Simulation summary

defect chalcopyrite HgGa2Te4 (I-4) by DFT (PBEsol) => unit cell dimension a 6.093 Å, length of lattice vector c 11.81 Å [measured: a = 6.025 Å (tetragonal defect chalcopyrite type)]
Al4B2As3Sb3 (P3m1, #156), tin dopant on an antimony site (next to 4 Al), 1 of 9 replaced by DFT (PBEsol) => unit cell dimension a 3.935 Å, length of lattice vector c 20.02 Å, mean dopant–neighbour distance over the 4 closest atoms 2.570 Å, per-atom volume change ΔV/V0 -0.399 %
Sn2GeSi (R3m) by DFT (PBE) => unit cell dimension a 4.342 Å, length of lattice vector c 21.25 Å, crystallographic density Dx 4.854 g cm⁻³, average nearest-neighbor distance 2.645 Å, minimum interatomic distance excluding H atoms 2.631 Å
ordered Ge1.5Si1.5N4 (Pm, #6), sulfur dopant on a nitrogen site (site 6 of 8), 1 of 16 replaced by DFT (PBEsol) => unit cell dimension a 8.068 Å, cell length b 3.042 Å, length of lattice vector c 7.948 Å, mean dopant–neighbour distance over the 3 closest atoms 2.187 Å, per-atom volume change ΔV/V0 4.603 %
ordered Mg0.8Zn0.2O (R-3m, #166), gold dopant on a zinc site, 1 of 4 replaced by DFT (PBEsol) => unit cell dimension a 3.001 Å, length of lattice vector c 37.01 Å, mean dopant–neighbour distance over the 6 closest atoms 2.293 Å, per-atom volume change ΔV/V0 2.474 %
ordered AlP0.2As0.8 (Cm, #8), germanium dopant on an aluminum site (site 1 of 5), 1 of 15 replaced by DFT (PBE) => unit cell dimension a 6.989 Å, cell length b 4.028 Å, length of lattice vector c 16.62 Å, mean dopant–neighbour distance over the 4 closest atoms 2.553 Å, per-atom volume change ΔV/V0 0.822 %
wurtzite zinc oxide (P6_3mc, #186) by DFT (PBE) => unit cell dimension a 3.280 Å, length of lattice vector c 5.294 Å, crystallographic density Dx 5.477 g cm⁻³, average nearest-neighbor distance 1.999 Å, separation of the closest pair of atoms 1.999 Å [measured: a = 3.25, c = 5.2 Å, density = 5.7 g/cm³ (hexagonal, 293 K)]
TaW (Cmmm, #65) by DFT (PBEsol) => unit cell dimension a 3.206 Å, cell length b 4.573 Å, length of lattice vector c 4.508 Å, crystallographic density Dx 18.33 g cm⁻³, average nearest-neighbor distance 2.766 Å, separation of the closest pair of atoms 2.766 Å
1T-niobium disulfide (P-3m1, #164) by PBE+D3(BJ) => unit cell dimension a 3.321 Å, length of lattice vector c 5.734 Å, crystallographic density Dx 4.761 g cm⁻³, average nearest-neighbor distance 2.469 Å, average layer-to-layer distance 5.734 Å [measured: NbS2 (P-3m1): a = 3.42, c = 5.938 Å (film, 293 K, synchrotron powder XRD); NbS2 (phase not stated): density = 4.4 g/cm³]
SiC4 (R3m, #160) by DFT (PBE) => unit cell dimension a 2.777 Å, length of lattice vector c 34.17 Å
gallium antimonide-I, zinc dopant on a gallium site, 1 of 16 replaced by DFT (PBE) => unit cell dimension a 6.206 Å, mean dopant–neighbour distance over the 4 closest atoms 2.648 Å, per-atom volume change ΔV/V0 -0.425 %
WMoSTe3 (P3m1, #156), tantalum dopant on a molybdenum site, 1 of 4 replaced by rev-vdW-DF2 => unit cell dimension a 3.466 Å, length of lattice vector c 13.55 Å, mean dopant–neighbour distance over the 6 closest atoms 2.628 Å, per-atom volume change ΔV/V0 0.941 %
Sn4GeC3 (P-43m), N substituting for Ge, 1 in 4 by DFT (PBE) => unit cell dimension a 5.296 Å, mean dopant–neighbour distance over the 4 closest atoms 2.249 Å, per-atom volume change ΔV/V0 -4.243 %
α-germanium selenide (Pnma, #62) by rev-vdW-DF2 => unit cell dimension a 11.00 Å, cell length b 3.891 Å, length of lattice vector c 4.381 Å [measured: a = 10.84 Å (orthorhombic layered alpha phase, powder, Pnma setting, X-ray diffraction reference card, on the paper's own axes)]
half-Heusler copper manganese antimonide, tin dopant on an antimony site, 1 of 8 replaced by DFT (PBEsol) (remark: not the ground state) => unit cell dimension a 5.970 Å, mean dopant–neighbour distance over the 4 closest atoms 2.592 Å, per-atom volume change ΔV/V0 -0.166 %
Pt2S2SeTe (P3m1, #156), gallium dopant on a platinum site (next to 3 S and 3 Te), dopant: Ga, 25% by rev-vdW-DF2 => unit cell dimension a 3.700 Å, length of lattice vector c 10.61 Å, mean dopant–neighbour distance over the 6 closest atoms 2.689 Å, per-atom volume change ΔV/V0 4.823 %
zinc metasilicate (Ibam, #72), magnesium dopant on a zinc site, 1 of 8 replaced by DFT (PBEsol) => unit cell dimension a 9.377 Å, cell length b 10.90 Å, length of lattice vector c 5.483 Å, mean dopant–neighbour distance over the 4 closest atoms 1.933 Å, per-atom volume change ΔV/V0 0.099 %
LaSb2FeO6 (R3, #146), tin dopant on an antimony site (site 1 of 2), 1 of 6 replaced by DFT (PBEsol) => unit cell dimension a 5.824 Å, mean dopant–neighbour distance over the 3 closest atoms 2.431 Å, per-atom volume change ΔV/V0 -3.199 %
KInTe2 (I4/mcm), Ti substituting for In, 1 in 8 by DFT (PBEsol) => unit cell dimension a 8.540 Å, length of lattice vector c 7.265 Å, mean dopant–neighbour distance over the 4 closest atoms 2.679 Å, per-atom volume change ΔV/V0 -0.415 %
WMoS2Se2 (P3m1) by PBE+D3(BJ) => unit cell dimension a 3.214 Å, length of lattice vector c 24.86 Å
BaCu3Ga4 (P4/mmm, #123), cobalt dopant on a copper site (8-fold site), dopant: Co, 8.33% by DFT (PBE) => unit cell dimension a 4.307 Å, length of lattice vector c 8.294 Å, mean dopant–neighbour distance over the 8 closest atoms 2.486 Å, per-atom volume change ΔV/V0 -1.063 %
CrMoN2 (P3m1, #156), carbon dopant on a nitrogen site (site 1 of 4), dopant: C, 6.25% by DFT (PBE) (remark: doubtful) => unit cell dimension a 2.789 Å, length of lattice vector c 10.86 Å, mean dopant–neighbour distance over the 6 closest atoms 2.039 Å, per-atom volume change ΔV/V0 0.129 %
GaSe, Si substituting for Ga in a sheet, 1 in 18 by DFT (PBE) => unit cell dimension a 3.843 Å, vertical height h between the lowest and highest atoms 4.872 Å, mean dopant–neighbour distance over the 4 closest atoms 2.402 Å, relative variation of the area per atom 1.022 %
NaPd3 (I4/mmm, #139), platinum dopant on a palladium site (site 1 of 2), 1 of 24 replaced by DFT (PBEsol) => unit cell dimension a 3.931 Å, length of lattice vector c 7.938 Å, mean dopant–neighbour distance over the 12 closest atoms 2.784 Å, per-atom volume change ΔV/V0 0.024 %
Ge3Si3P4As2, tin dopant on an arsenic site (next to 2 Ge and 1 Si) in a sheet, 1 of 6 replaced by DFT (PBEsol) => unit cell dimension a 3.558 Å, cell length b 21.15 Å, vertical height h between the lowest and highest atoms 5.532 Å, mean dopant–neighbour distance over the 3 closest atoms 2.710 Å, relative variation of the area per atom -0.468 %
Si3Ge2Sn (P3m1, #156), arsenic dopant on a germanium site (site 1 of 2), dopant: As, 25% by DFT (PBEsol) => unit cell dimension a 4.073 Å, length of lattice vector c 9.744 Å, mean dopant–neighbour distance over the 4 closest atoms 2.458 Å, per-atom volume change ΔV/V0 0.912 %
zirconium monotelluride (P-6m2, #187) by DFT (PBE) => unit cell dimension a 3.795 Å, length of lattice vector c 3.890 Å, crystallographic density Dx 7.489 g cm⁻³, average nearest-neighbor distance 2.930 Å, separation of the closest pair of atoms 2.930 Å [measured: a = 3.763, c = 3.862 Å (diffraction)]
Hf8C5 (R-3m) by DFT (PBEsol) => unit cell dimension a 6.507 Å, length of lattice vector c 15.87 Å
CsAlO2 (I41/amd), under -1% of biaxial strain in the (001) plane by DFT (PBEsol) => unit cell dimension a 5.685 Å, length of lattice vector c 8.231 Å
PtMn (P4/mmm) by DFT (PBE) => unit cell dimension a 2.939 Å, length of lattice vector c 3.499 Å, crystallographic density Dx 13.74 g cm⁻³, average nearest-neighbor distance 2.717 Å, mean separation ⟨d⟩ between platinum and its 8 closest neighbors 2.717 Å [measured: a = 2.83, c = 3.665 Å (L1_0, primitive tetragonal cell)]
Ta3Al5 (Pmmm, #47), tin dopant on an aluminum site (site 1 of 4), dopant: Sn, 5% by DFT (PBE) => unit cell dimension a 3.876 Å, cell length b 4.102 Å, length of lattice vector c 8.352 Å, mean dopant–neighbour distance over the 12 closest atoms 2.941 Å, per-atom volume change ΔV/V0 1.263 %
Hf2CN (R-3m, #166), tin dopant on a hafnium site, dopant: Sn, 7.14% by DFT (PBEsol) => unit cell dimension a 3.227 Å, length of lattice vector c 15.80 Å, mean dopant–neighbour distance over the 6 closest atoms 2.303 Å, per-atom volume change ΔV/V0 0.722 %